DFT results

Experiment gives unstrained SnS2 (P-3m1) a highest zone-centre phonon of 339 cm⁻¹ (single crystal, room-temperature far-infrared reflectivity). We ran r²SCAN+D3(BJ) on 2H-tin disulfide (+1.6% biaxial strain in the (10-10) plane, other dimensions held) (remark: without LO-TO splitting) and found that its highest phonon wavenumber at q = 0 (without LO–TO splitting) is 340 cm⁻¹.
We ran r2SCAN on lanthanum tungsten nitride (space group No. 63) and found that its average volume per atom is 15.3 A^3/atom.
We ran PBEsol+DMFT on SrCaRu2Ge2 (space group P4mm) and found that its long-time d-shell moment in the paramagnet (maximum over sites) is 0.055 Bohr magnetons, its largest instantaneous d-shell moment m_inst is 1.412 Bohr magnetons and its mass enhancement m*/m is 1.083.
We ran PBE0+SOC on In7P2As3Sb2 (space group No. 160) (-0.75% uniaxial strain along [1-100]) and found that its theoretical band gap is 0.23 eV.
Experimentally, Pb2SiO4 (phase not stated) has a refractive index of 2.07 (at 589 nm, approximate). We ran r2SCAN on lead orthosilicate (space group No. 139) and found that its softest optical mode frequency at q = 0 (negative if unstable) is -89.55 cm⁻¹, its ⟨ε∞⟩ is 5.988, its mean long-wavelength refractive index is 2.447 and its birefringence n∥ − n⊥ relative to the optic axis is -0.257.
When ZrFe3Co2 (space group Imm2) is calculated with PBEsol+DMFT, the long-time d-shell moment in the paramagnet (maximum over sites) is 2.595 Bohr magnetons and the largest instantaneous d-shell moment m_inst is 2.796 Bohr magnetons.
When Cd4SSe2Te (space group No. 38) is calculated with HSE06, the theoretical band gap is 1.09 eV.
When NbZn6Sn (space group No. 123) (on the lattice of NbPd6Sn) is calculated with rMS-RPBEl, the N(E) within ~0.2 eV of EF is 0.352 states/eV per atom.
When CuPd2Al4 (space group Cmmm) is calculated with r2SCAN, the ρ_calc is 6.059 g cm⁻³, the average distance from each atom to its closest neighbor is 2.574 Å, the lattice parameter a is 6.180 Å, the b is 8.244 Å, the c-axis lattice parameter is 4.135 Å and the Cu-site bond length averaged over the 12 nearest neighbours is 2.701 Å.
When BaScAs (space group P4/nmm) is calculated with r²SCAN+SOC, the average volume per atom is 33.9 A^3/atom.
We ran PBEsol on L12 Pt3Sn (-0.5% biaxial strain in the (111) plane) and found that its N(E) within ~0.2 eV of EF is 0.308 states/eV per atom, its Fermi-surface average of vF is 3.131 10⁵ m/s, its elastic strain energy is 0.874 meV per atom and its average in-plane stress (σxx + σyy)/2 (tensile > 0) is -1.758 GPa.
When HfGa5 (space group No. 65) (on the lattice of HfAl5) is calculated with HSE06 (remark: without LO-TO splitting), the highest phonon wavenumber at q = 0 (without LO–TO splitting) is 210 cm⁻¹.
When Sc2AgZn (space group No. 63) is calculated with PET-OMat-S (machine-learned potential) (remark: without LO-TO splitting), the highest phonon wavenumber at q = 0 (without LO–TO splitting) is 216 cm⁻¹.
We ran PBEsol on dinickel phosphide (space group No. 225) (remark: without LO-TO splitting) and found that its highest phonon wavenumber at q = 0 (without LO–TO splitting) is 373 cm⁻¹.
We ran WC on GaAl3As3Sb (space group No. 8) and found that its electron band mass is 0.26 mₑ.
When Cd2SnO4 (space group Pbam) is calculated with HSE06 (remark: doubtful: it includes the strain energy of another functional's geometry), the E_f is -1.35 eV/atom.
When LaCoAl5 (space group No. 123) is calculated with r2SCAN, the N(E) within ~0.2 eV of EF is 0.254 states/eV per atom.
We ran HSE06 on CdSnPAs (space group No. 24) (+2% biaxial strain in the (100) plane) and found that its average volume per atom is 27.3 A^3/atom.
We ran MACE-MPA-0+D3(BJ) (machine-learned potential) on Sr2Ca2IBr7 (space group No. 8) and found that its GH is 6.64 GPa, its isotropic Young's modulus in the Voigt–Reuss–Hill (VRH) scheme is 17.18 GPa, its maximum phonon frequency at Γ (simulation cell) is 206.7 cm⁻¹, its mixing enthalpy with respect to P2/m SrCaI4 and P2/m SrCaBr4 is 2.796 meV per atom and its Poisson's ratio from the Hill-averaged bulk and shear moduli is 0.293.
We ran HSEsol on Al2Nb4MoW5 (space group Cm) and found that its average volume per atom is 15.9 A^3/atom.
When Mn2Fe3 (space group No. 12) is calculated with HSE06, the total magnetic moment per atom is 3.37 μ_B/atom.
When ordered Cs0.6Li0.4Cl (space group No. 44) is calculated with PBEsol (remark: without LO-TO splitting), the highest phonon wavenumber at q = 0 (without LO–TO splitting) is 401 cm⁻¹.
We ran PBEsol on In3AsO4 (space group No. 173) (remark: doubtful) and found that its ⟨ε∞⟩ is 7.660 and its mean long-wavelength refractive index is 2.768.
When InSnSb (space group No. 186) (-2.4% uniaxial strain along [0001]) is calculated with HSE06, the elastic strain energy is 2.240 meV per atom and the uniaxial stress σ (positive in tension) is -1.012 GPa.